DFT results

HSE06 gives B3N2P (C222) a calculated widest gap near the Fermi level of 2.424 eV and a calculated gap between filled and empty levels of 2.424 eV. r2SCAN+D3(BJ) gives ZrTi2SnS8 (P2/m) a calculated widest gap near the Fermi level of 0.243 eV and a calculated gap between filled and empty levels of 0.243 eV. HSE06 gives a neutral Pb interstitial in Ba3Ti2PbO9 (Amm2) (30-atom cell) a calculated widest gap near the Fermi level of 0.327 eV and a calculated gap between filled and empty levels of 0.000 eV. HSE06 gives neutral sodium on the astatine site in At6 Cs2 Lu1 Na1 (Fm3̄m) (30-atom supercell) a calculated widest gap near the Fermi level of 2.196 eV and a calculated gap between filled and empty levels of 0.693 eV. HSE12s gives V substituting for Cd (site 3 of 3) in MgCd3Te4 (Pm) (1 in 12) a calculated widest gap near the Fermi level of 1.738 eV, a calculated gap between filled and empty levels of 1.738 eV, a net spin moment of the cell of 3 μB and a largest spin moment on one atom of 2.664 μB. r2SCAN+D3(BJ) predicts that a neutral H interstitial in Zn4Se3Te (Pmm2) (32-atom cell) has a calculated widest gap near the Fermi level of 1.587 eV and a calculated gap between filled and empty levels of 0.000 eV. DD-RSH-CAM predicts that neutral aluminum on the selenium site in CuAlSe₂ (copper aluminium diselenide) (P4₂/m) (32-atom supercell) (remark: doubtful) has a calculated widest gap near the Fermi level of 1.472 eV. Measurements on undoped CuAlSe2 (I-42d) find a band gap of 2.5 eV (optical absorption and thermoreflectance). HSE06 gives S substituting for O (1-fold site) in Bi2SiO5 (Cmc21) (1 in 20) a calculated widest gap near the Fermi level of 3.568 eV and a calculated gap between filled and empty levels of 3.568 eV. r²SCAN predicts that substitutional phosphorus on the sulfur site in F1 O4 Rb1 S1 (P1̄) (25% P-doped) has a calculated widest gap near the Fermi level of 2.790 eV and a calculated gap between filled and empty levels of 0.710 eV. DD-RSH-CAM gives substitutional silicon on the phosphorus site in Al1 H1 P1 Rb1 (P6₃mc) (1/18 substitution) a calculated widest gap near the Fermi level of 2.130 eV, a calculated gap between filled and empty levels of 2.130 eV, a net spin moment of the cell of 1 μB and a largest spin moment on one atom of 0.326 μB. PBEsol predicts that Ba3 N2 O1 Zn1 (P4/mmm) has a calculated widest gap near the Fermi level of 0.326 eV and a calculated gap between filled and empty levels of 0.326 eV. GFN1-xTB (tight binding) predicts that Mo4 S1 Se6 Te1 (Pm) (remark: doubtful: it relaxed to a cell whose proportions differ from the given one's by over 8%) has a calculated widest gap near the Fermi level of 0.858 eV and a calculated gap between filled and empty levels of 0.858 eV.